Computed values

Q: What does MACE-MPA-0 (machine-learned potential) give for Ag12NiIn3 (#123) (uniaxially strained by -2.4% along [001])?
A: The average volume per atom is 18.3 A^3/atom.

Task: estimate the HSEsol result for Co4Ga3Al (#166).
Answer: density of electronic states g(E) within roughly 0.2 eV on either side of the Fermi level 0.245 states/eV per atom

Q: What does hybrid DFT (HSE06) give for SiO2 (#4) (+1.5% shear deformation between [100] and [010])?
A: The theoretical band-gap energy is 7.40 eV.
In the lab, unstrained SiO2 (phase not stated) shows a band gap of 9.0 eV (300 K).

Task: estimate the hybrid DFT (HSE06) result for NbW7 (P4/mmm) (+2.4% uniaxial strain along [110]).
Answer: average volume per atom 16.2 A^3/atom

Q: What does MACE-MPA-0+D3(BJ) (machine-learned potential) give for C2H7N3O2 (#2) ((010)-plane biaxial strain: +1.2%)?
A: The average volume per atom is 8.8 A^3/atom.
When unstrained C2H7N3O2 (P-1) is measured, the volume is 7.98 Å³/atom (293 K, diffraction).

Task: estimate the r2SCAN+D3(BJ) result for C7H5F2NO (#4) (at a pressure of 6 GPa) (remark: without LO-TO splitting).
Answer: ω_max(Γ) 3308 cm⁻¹

Q: What does DFT (r2SCAN) give for Pt6Ag2Zn (#69) (+3.6% (001) biaxial strain, out-of-plane dimension fixed)?
A: The theoretical band-gap energy is 0.00 eV.

Task: estimate the DFT (PBEsol) result for HfTiZr2O2 (#8).
Answer: heat of formation -1.81 eV atom⁻¹

Q: What does WC give for ErTiSi (#129)?
A: The theoretical band-gap energy is 0.00 eV.

Q: What does DFT (PBEsol) give for SrSbAsO6 (#163)?
A: The incompressibility is 109 GPa.

Q: What does DFT (r2SCAN) give for Sc4In2BN7 (I4mm)?
A: The heat of formation is -0.98 eV atom⁻¹.

Q: What does DFT (PBEsol) give for RhCo4Ga5 (P4/mmm) (+0.5% uniaxial strain along [001])?
A: The unit cell dimension a is 2.882 Å, the c is 14.30 Å, the calculated density is 9.610 g/cc, the average nearest-neighbor distance is 2.476 Å, the shortest Ga–X distance (X in the first shell) is 2.460 Å and the longest Ga–neighbour distance in the first coordination sphere is 3.146 Å.

Q: What does hybrid DFT (HSE06) give for ZrTeSe (#1)?
A: The density of electronic states g(E) within roughly 0.4 eV on either side of the Fermi level is 0.234 states/eV per atom.

Q: What does PET-OMat-S (machine-learned potential) give for NiRuF6 (#149) (remark: without LO-TO splitting)?
A: The ω_max(Γ) is 582 cm⁻¹.

Q: What does DFT (r2SCAN) give for Na2Hg2CaBi2 (#166)?
A: The calculated density is 7.151 g/cc, the average nearest-neighbor distance is 3.195 Å, the unit cell dimension a is 5.225 Å, the c is 26.66 Å and the mean Hg-site bond distance (CN = 3) is 3.104 Å.

Q: What does PET-OMAD-S (machine-learned potential) give for AlZr4In5 (#123)?
A: The heat of formation is -0.26 eV atom⁻¹.

Q: What does DFT (r2SCAN) give for Y4Sc3GaO12 (P-1) (remark: doubtful)?
A: The electron effective mass m* is 1.86 m_e.

Task: estimate the PBEsol+U result for LiFeSn2O6 (#146) (magnetic moments in a 120° spiral).
Answer: total magnetic moment per atom 0.00 μB/atom

Task: estimate the rev-vdW-DF2 result for KSbI4 (#12).
Answer: heat of formation -1.00 eV atom⁻¹

Task: estimate the DFT-LDA result for CuSnSb2 (#122).
Answer: density of electronic states g(E) within roughly 0.2 eV on either side of the Fermi level 0.524 states/eV per atom

Task: estimate the DFT (r2SCAN) result for Hf2GeSiO8 (#82) ((001)-plane biaxial strain: +1.5%).
Answer: unit cell dimension a 4.851 Å, c 10.32 Å, calculated density 8.011 g/cc, average nearest-neighbor distance 1.795 Å, shortest Si–X distance (X in the first shell) 1.668 Å and longest Si–neighbour distance in the first coordination sphere 1.668 Å

Task: estimate the DFT (PBEsol) result for TaNb2VN4 (#25) ((001)-plane biaxial strain: +2%).
Answer: average volume per atom 10.4 A^3/atom

Task: estimate the HISS result for Ta2WFe (#123) (magnetic moments reversed on every other (001) plane) (remark: doubtful: it includes the strain energy of another functional's geometry).
Answer: energy relative to the ferromagnetically initialized state 26.48 meV per Fe atom

Task: estimate the DFT (PBEsol) result for FeIn3 (#136).
Answer: lowest zone-centre optic mode frequency (negative when imaginary) 45.56 cm⁻¹

Q: What does TPSS give for Mg2Pb5S5Se2 (#8) (remark: doubtful: it includes the strain energy of another functional's geometry)?
A: The heat of formation is -0.79 eV atom⁻¹.

Q: What does DFT (r2SCAN) give for MnFe2Pt2Co (#123)?
A: The average volume per atom is 13.5 A^3/atom.

Q: What does DFT (r2SCAN) give for Sn3GeSi2 (#21)?
A: The electron effective mass m* is 0.12 m_e.

Task: estimate the DFT (r2SCAN) result for MgLaAgSn2 (#119).
Answer: density of electronic states g(E) within roughly 0.2 eV on either side of the Fermi level 0.559 states/eV per atom

Q: What does DFT (PBEsol) give for TaNbO5 (Pm) (+2.4% biaxial strain in the (001) plane, other dimensions held)?
A: The total energy per atom referenced to zero strain is 24.86 meV/atom and the average in-plane stress (tensile positive) is 11.98 GPa.

Q: What does DFT (r2SCAN) give for MoCu3 (Pm-3n)?
A: The total magnetic moment per atom is 0.74 μB/atom.

Q: What does HISS give for C15H15N3O2 (#2) (at a pressure of 4 GPa)?
A: The electron effective mass m* is 1.77 m_e.

Q: What does hybrid DFT (HSE06) give for Na2HI (P4/mmm)?
A: The theoretical minimum direct band gap is 3.934 eV and the median energy of optical transitions is 7.692 eV.